First-principles data

According to DFT-LDA, Heusler Co2FeSi (uniaxial strain ε = -3.6% along [001]) has a magnetic moment of 1.14 μ_B/atom. Experiment gives unstrained Co2FeSi (Fm-3m) a saturation moment per atom of 1.49 μB (bulk).

According to r²SCAN, D03 Fe3Ge (under biaxial strain of +2% in the (110) plane) has a magnetic moment of 1.84 μ_B/atom. Experimentally, unstrained Fe3Ge (Fm-3m) has a saturation moment per atom of 1.323 μB (saturation magnetisation).

At the r²SCAN level, FeV (Pm-3m, #221) (biaxially strained by -3% in the (001) plane, cell otherwise fixed) (remark: doubtful) shows a magnetic moment of 0.42 μ_B/atom. Measurements on unstrained FeV (CuZn type, Pm-3m) find a saturation moment per atom of 0.49 μB (0 K, ordered state).

At the PBEsol+U level, Rb2TaMnF6 (Fm-3m) (remark: doubtful: a reported test of magnetic order or of stability may not show what is said of it) shows a magnetic moment of 0.21 μ_B/atom.